First-principles data

FeCoPt2 (space group Fm-3m) by DFT-PBEsol (remark: not the ground state) => formation enthalpy 0.04 eV/atom
In6AlGaS8 (space group Amm2), -2.4% biaxial strain in the (010) plane by MACE-MPA-0 (machine-learned potential) => strain energy Es 5.104 meV atom⁻¹, mean biaxial stress (tension positive) -1.263 GPa
WZ InP, under 0.5 GPa by DFT-PBE => unit-cell edge length a 4.199 Å, cell parameter along the c axis 6.890 Å, density 4.602 g/cm3, average nearest-neighbor distance ⟨dNN⟩ 2.573 Å [experiment: InP (F-43m) at ambient pressure: density = 4.79 g/cm³ (300 K); InP (P63mc): a = 4.142, c = 6.801 Å (nanostructure, X-ray diffraction)]
Ti₂Mo₂CN₃ (space group Imm2), +4.5% [001]/[100] shear strain by DFT-PBE => density of states within about 0.2 eV of the Fermi energy 0.376 states/eV per atom, strain energy Es 10.80 meV atom⁻¹, shearing stress (τ) 7.676 GPa
SrZrO₃ (space group Imma), (001) plane strained biaxially by -0.8% by PET-OMat-S+D3(BJ) (machine-learned potential) => strain energy Es 1.545 meV atom⁻¹, mean biaxial stress (tension positive) -2.256 GPa
InGa₂AlSb₄ (space group Pmm2), uniaxial [100] strain of -0.5% by DFT-r2SCAN => strain energy Es 0.182 meV atom⁻¹, stress along the uniaxial loading direction (positive for tension) -0.394 GPa
ilmenite-type MnSnO₃, (0001) plane strained biaxially by +3% by rigid-ion Morse (force field) => strain energy Es 20.18 meV atom⁻¹, mean biaxial stress (tension positive) 8.592 GPa
InGaAl2Sb4 (space group Cm), +0.5% uniaxial strain along [001] by DFT-PBEsol => unit-cell edge length a 14.56 Å, cell length b 4.398 Å, cell parameter along the c axis 7.672 Å, density 4.978 g/cm3, average nearest-neighbor distance ⟨dNN⟩ 2.669 Å, minimum first-shell coordination distance d_min of In 2.782 Å
ScAl₅N₆ (space group R32) by PET-OMAD-S+D3(BJ) (machine-learned potential) => formation enthalpy -1.54 eV/atom
MgMnO₃ (space group Pm-3m) by DFT-r2SCAN => highest spin moment of any atom 2.657 μB [experiment: MgMnO3 (R-3): ordered moment = 2.527 μB (for Mn, 3 K, powder neutron diffraction)]
Cd₄ZnO₅ (space group R-3m), (0001) plane strained biaxially by +0.8% by DFT-PBEsol (remark: doubtful) => density of states within about 0.2 eV of the Fermi energy 0.033 states/eV per atom
Mg₁₄SnSb (space group Amm2), under biaxial strain of +2.4% in the (001) plane, other dimensions fixed by AM05 => density of states within about 0.4 eV of the Fermi energy 0.407 states/eV per atom
FeNi₂TeO₆ (space group R3) by MACE-MPA-0 (machine-learned potential) => lowest zone-centre optic mode frequency (negative when imaginary) 146.4 cm-1
TaVW₂ (space group Pmmm), in the TaTiW₂ lattice by vdW-DF => density of states within about 0.2 eV of the Fermi energy 1.010 states/eV per atom, average Fermi velocity 4.587 10⁵ m/s
NaSi2N3 (space group Cmc21), -1.6% uniaxial strain along [010] by DFT-PBEsol => unit-cell edge length a 9.535 Å, cell length b 5.415 Å, cell parameter along the c axis 4.898 Å, density 3.183 g/cm3, average nearest-neighbor distance ⟨dNN⟩ 1.824 Å, minimum first-shell coordination distance d_min of Si 1.683 Å [experiment: NaSi2N3 (Cmc21): a = 9.468, b = 5.502, c = 4.878 Å (293 K, diffraction, on the paper's own axes)]
SrIn₂Ag (space group P4/mmm), uniaxial [100] strain of +1.5% by DFT-PBE => density of states within about 0.2 eV of the Fermi energy 0.373 states/eV per atom, average Fermi velocity 6.759 10⁵ m/s, stress along the uniaxial loading direction (positive for tension) 0.628 GPa
Hf₂TiNb₄N₇ (space group Imm2) by PET-MAD-S 1.6 (machine-learned potential) => lowest zone-centre optic mode frequency (negative when imaginary) -121.1 cm-1
α-CdSO₄, (001) plane strained biaxially by +1.5% by PET-OMAD-S (machine-learned potential) (remark: without LO-TO splitting) => ω_max(Γ) 1098 cm-1
ZrTiO₄ (space group P-4m2), under 6 GPa by DFT-HSE06 => calculated band gap 3.93 eV [experiment: ZrTiO4 (alloy, Pbcn) at ambient pressure: band gap = 3.65 eV (diffuse reflectance at room temperature)]
NaNbO3 (space group Pm-3m) by HSE06@PBE => calculated lowest direct bandgap 4.253 eV [experiment: NaNbO3 (Pbcm): smallest direct gap = 4.45 eV (295 K, spectroscopic ellipsometry)]
In₃Ga₂AlSb₆ (space group P3m1), P3m1 configuration, 12% heteroatomic pairs by DFT-PBEsol => density 5.423 g/cm3, average nearest-neighbor distance ⟨dNN⟩ 2.706 Å, unit-cell edge length a 4.476 Å, cell parameter along the c axis 43.83 Å
BiMnS₃ (space group C2/m), (010) plane strained biaxially by +0.75% by rev-vdW-DF2 => unit-cell edge length a 6.459 Å, cell length b 10.85 Å, cell parameter along the c axis 6.626 Å, density 5.476 g/cm3, average nearest-neighbor distance ⟨dNN⟩ 2.407 Å, minimum first-shell coordination distance d_min of Bi 2.710 Å
B2 BeNi, (001) plane strained biaxially by -1.6% by LAK => density of states within about 0.2 eV of the Fermi energy 0.369 states/eV per atom, average Fermi velocity 5.260 10⁵ m/s, mean biaxial stress (tension positive) -2.855 GPa
HfTiSi₂ (space group Pmn2₁), (001) plane strained biaxially by -0.75% by DFT-PBE => distance from titanium to the furthest atom in its first coordination sphere 2.774 Å, εzz (z normal to the (001) plane) 0.402 %